Calculated properties

We ran r²SCAN, for the best-conducting or the mean polarisation on Ca4ZrN3 (space group P21/m) (wavelength: 633, thickness: 10) (remark: above a zero of ε1 at 1.51 eV that is too damped to count) and found that its first plasmon energy E<sub>p</sub> (best-conducting or mean polarisation) is 11.86 eV.
We ran r2SCAN on Re<sub>2</sub>WCa<sub>2</sub>O<sub>12</sub> (space group C2/c) (temperature: 300) and found that its lattice thermal conductivity along the most conductive direction at 300 K (r2SCAN) is 1.46 W m⁻¹ K⁻¹, its average lattice thermal conductivity κ<sub>L</sub> at 300 K without isotope scattering (Boltzmann transport equation, r2SCAN) is 1.32 W m⁻¹ K⁻¹, its r2SCAN BTE 4ph share of heat-carrying phonon scattering at T = 300 K is 9.2 %, its Λ<sub>50</sub> at 300 K (phonon BTE, r2SCAN) is 13.5 nm, its κ<sub>L</sub> along a at 300 K (BTE, r2SCAN) is 1.19 W m⁻¹ K⁻¹ and its phonon thermal conductivity along b at 300 K from r²SCAN Boltzmann transport calculations is 1.46 W m⁻¹ K⁻¹.
When Ir<sub>7</sub>SnCuBi<sub>4</sub>Se<sub>11</sub> (space group R3) (temperature: 300) is calculated with r²SCAN+rVV10, the maximum directional lattice thermal conductivity at 300 K from the Boltzmann transport equation with r2SCAN is 0.76 W m⁻¹ K⁻¹, the average lattice thermal conductivity κ<sub>L</sub> at 300 K without isotope scattering (Boltzmann transport equation, r2SCAN) is 0.76 W m⁻¹ K⁻¹, the r2SCAN BTE 4ph share of heat-carrying phonon scattering at T = 300 K is 37.5 %, the Λ<sub>50</sub> at 300 K (phonon BTE, r2SCAN) is 7.0 nm, the κ<sub>L</sub> along a at 300 K (BTE, r2SCAN) is 0.74 W m⁻¹ K⁻¹ and the phonon thermal conductivity along b at 300 K from r²SCAN Boltzmann transport calculations is 0.74 W m⁻¹ K⁻¹.
When SnP<sub>2</sub>Se<sub>3</sub>S<sub>3</sub> (space group R3) is calculated with r²SCAN+rVV10, the mean atomic volume is 24.5 Å^3/atom.
When IrLaSi<sub>3</sub>(1 1 2) (space group I4mm) is calculated with r2SCAN, the surface formation energy is 1.38 J/m².
We ran r2SCAN on AgSe(1 1 1) (space group Pa-3) and found that its ionisation energy is 5.05 eV.
We ran Boltzmann equation in r²SCAN on Mg2GaSbN4 (space group Pc) (temperature: 300) and found that its isotropic average of the lattice thermal conductivity at 300 K at the r2SCAN level is 51.7 W m⁻¹ K⁻¹, its minimum over directions of the lattice thermal conductivity κ<sub>l</sub> at 300 K from r2SCAN Boltzmann transport is 48.95 W m⁻¹ K⁻¹, its ratio of maximum to minimum directional lattice thermal conductivity at 300 K from the Boltzmann transport equation with the r2SCAN functional is 1.13, its mean relative spectral width of the phonon modes at 300 K from Boltzmann transport theory at the r²SCAN level is 0.44 % and its proportion of κ<sub>L</sub> due to wave-like phonon tunnelling at 300 K (Boltzmann equation, r2SCAN) is 0.26 %.
We ran r2SCAN on the (10-10) surface of Cu2Ge (space group P-62m) (remark: perhaps lowered by a distortion) and found that its surface formation energy is 0.51 J/m².
When LaGeTaO<sub>6</sub> (space group P312) is calculated with r2SCAN, the density ρ is 6.80 g cm⁻³, the E<sub>hull</sub> (compound itself excluded from the hull) is 37 meV/atom and the cohesive energy is 6.56 eV per atom.
We ran HSE06+D3 on Ga<sub>2</sub>HgSe<sub>2</sub> (space group P6<sub>3</sub>/mmc) and found that its ΔE<sub>f</sub> is -0.45 eV per atom.
When Pd<sub>2</sub>MgLi<sub>3</sub>H<sub>12</sub> (space group P-4m2) (spin-orbit: if heavy) is calculated with linear response in r²SCAN, the electron-phonon coupling constant is 0.86.
When AlGaBe<sub>6</sub>Ag<sub>2</sub>O<sub>10</sub> (space group Pm) is calculated with r2SCAN, the compression modulus is 199 GPa.
When Tl<sub>4</sub>Ge<sub>8</sub>S<sub>3</sub> (space group R-3m) is calculated with HSE06, the calculated smallest direct band-gap energy E<sub>g</sub>,dir is 0.69 eV.
We ran r2SCAN on Ni3Ga2Al (space group P-3m1) and found that its mean atomic volume is 11.8 Å^3/atom.
When CuNaSb<sub>2</sub> (space group Pna2<sub>1</sub>) (temperature: 900, bands: hse06, carriers: electrons, doping: 19) is calculated with strained cells' levels (r²SCAN, without spin-orbit coupling), the CBM deformation potential E<sub>def</sub> is 1.3 eV.
When As2SeS2 (space group Pmn21) is calculated with r²SCAN+rVV10, the net spin moment is 0.00 μB per atom.
When ZnCdMgAs<sub>2</sub> (space group P3m1) is calculated with r2SCAN, the mean atomic volume is 21.0 Å^3/atom.
We ran HSE06 on BaSnIr2O6 (space group R-3) and found that its calculated bandgap is 2.98 eV.
We ran r2SCAN on Bi<sub>5</sub>Ca (space group P-3m1) and found that its ΔE<sub>f</sub> is -0.14 eV per atom.
When Cs<sub>4</sub>Ba<sub>3</sub>BiC<sub>4</sub>O<sub>12</sub>SeF<sub>3</sub> (space group Pmm2) is calculated with rev-vdW-DF2, the E<sub>hull</sub> (compound itself excluded from the hull) is 30 meV/atom.
When alpha-PbO2-type SnO2 (space group Pbcn) is calculated with HSE06, the calculated bandgap is 3.22 eV. In experiments on SnO2 (Pbcn), the band gap is 3.74 eV (film, optical transmission).
We ran HSE06 on LaBa<sub>2</sub>As<sub>2</sub>I (space group P-3m1) and found that its calculated smallest direct band-gap energy E<sub>g</sub>,dir is 1.40 eV, its density ρ is 5.14 g cm⁻³ and its E<sub>hull</sub> (compound itself excluded from the hull) is 36 meV/atom.
When Cu<sub>3</sub>KO<sub>2</sub> (space group P-3m1) is calculated with r²SCAN+rVV10, the ΔE<sub>f</sub> is -0.75 eV per atom.
We ran r²SCAN+U on Li<sub>2</sub>TiO<sub>3</sub> (lithium metatitanate) (space group C2/c) and found that its mean atomic volume is 8.6 Å^3/atom.